| formula | symmetry | method | calculated VBM–CBM gap [eV] | expt. |
|---|---|---|---|---|
| barium trisulfide (BaS3) | P-42_1m | evGW0 | 3.24 | BaS3 (P-421m): band gap = 2.51 eV (nanostructure, diffuse reflectance) |
| Ca2P2S6 | C2/m | hybrid DFT (HSE06) | 3.73 | - |
| Ga2Ca2O2Se3 | P-3m1 | hybrid DFT (HSE06) | 0.66 | - |
| Cs3BP2 | C2/c | hybrid DFT (HSE06) | 2.41 | - |
| Ba2S3 | I4_1md | DD-r2SCANH with spin-orbit coupling | 3.15 | - |
| Zn2FeInTi2P6O24 | R3 | r2SCAN+U | 3.01 | - |
| BaAl2Si2O8 | C2/c | hybrid DFT (HSE06) | 6.65 | - |
| cobalt(II) metaphosphate (CoP2O6) | C2/c | r2SCAN+U+rVV10 | 3.75 | - |